r²SCAN run on GdMoGe in P4/nmm finished: magnetic moment = 2.52 μB per atom
r²SCAN run on HfTiIr6B in P4/nmm finished: bulk modulus = 305 GPa
G0W0 with the Bethe-Salpeter equation (from r2SCAN) run on K2ZrSiO5 in Cmcm finished: energy of the lowest direct exciton by G0W0 and the Bethe-Salpeter equation = 5.22 eV, theoretical binding energy of the exciton that the optical gap counts = 1.33 eV
r²SCAN run on ZnSnF6 in R-3 finished: shear modulus = 28 GPa, Young's modulus = 61 GPa
r²SCAN run on L21 Cu2ZrAl finished: volume = 14.9 Å³ per atom
r2SCAN+rVV10 run on BaLaCuTe3 in Cmcm finished: shear modulus = 13 GPa, Young's modulus = 35 GPa
r2SCAN+rVV10 run on RbMn2CuAs2 in P4/nmm finished: largest atomic moment = 3.98 μB, magnetisation = 0.00 T, lead of parallel spins over the best other order = -379.6 meV per magnetic atom
HSE run on Cs5Co2O7 in Cmce finished: largest atomic moment = 2.95 μB, magnetisation = 0.03 T, lead of parallel spins over the best other order = -143 meV per magnetic atom
r²SCAN run on CmTaO4 in P2/c finished: volume = 13.1 Å³ per atom
r2SCAN+D4 run on rhombohedral Sb2Te3 finished: magnetic moment = 0.00 μB per atom
PBEsol+DMFT at 600 K run on BaY2NiO5 in Immm, double counting: following, kelvin: 600 finished: magnetic ions' share of the states at the poorer edge of that gap = 0.0 %
r²SCAN run on KY2Ti2O5S2 in P4/mmm (remark: the magnetic order is undecided) finished: largest atomic moment = 0.35 μB, magnetisation = 0.06 T, size of the spin polarisation at Fermi level = 100 %, lead of parallel spins over the best other order = 0.0 meV per magnetic atom
r2SCAN+U run on NaMoF6 in C2/m finished: volume = 16.6 Å³ per atom; vs measured: NaMoF6 (Fm-3m): volume = 17.19 Å³/atom (diffraction)
HSE06+D3 run on PtSeBr in C2/m finished: theoretical least direct gap = 1.99 eV, density = 8.33 g/cm³, energy above competing phases = 47 meV/atom
r2SCAN+rVV10 run on KGe3AsS5 in P1 finished: volume = 24.2 Å³ per atom
r²SCAN run on Na2FeO3 in Cc finished: magnetic moment = 0.00 μB per atom
r²SCAN run on Ta2Fe3Al in P63/mmc finished: largest atomic moment = 2.16 μB, magnetisation = 0.00 T, size of the spin polarisation at Fermi level = 0.0 %, lead of parallel spins over the best other order = -21 meV per magnetic atom
r²SCAN run on Li4BrF3 in P-62c finished: formation energy = -2.74 eV per atom
r2SCAN+rVV10 run on RbNi2Zn4Sb2 in I4/mmm finished: formation energy = -0.21 eV per atom
GGA-PBE run on TiFeSi in P-62m finished: density = 5.56 g/cm³, cohesive energy = 5.64 eV/atom, states at Fermi level = 0.69 per eV per atom; vs measured: TiFeSi (ordered Fe2P-type superstructure, orthorhombic, Ima2): density = 5.57 g/cm³ (directly measured density)
r²SCAN run on Li4Sr3Ti2N6 in C2/m finished: density = 3.85 g/cm³, cohesive energy = 4.47 eV/atom
r2SCAN+rVV10 run on YO(OH) in Pmn21 finished: magnetic moment = 0.00 μB per atom
r²SCAN run on Li2AuIn in F-43m finished: volume = 17.0 Å³ per atom; vs measured: volume = 16.90 Å³/atom (diffraction)
r²SCAN run on NiTcSb2O6 in R3 finished: largest atomic moment = 1.71 μB, magnetisation = 0.00 T, lead of parallel spins over the best other order = -3 meV per magnetic atom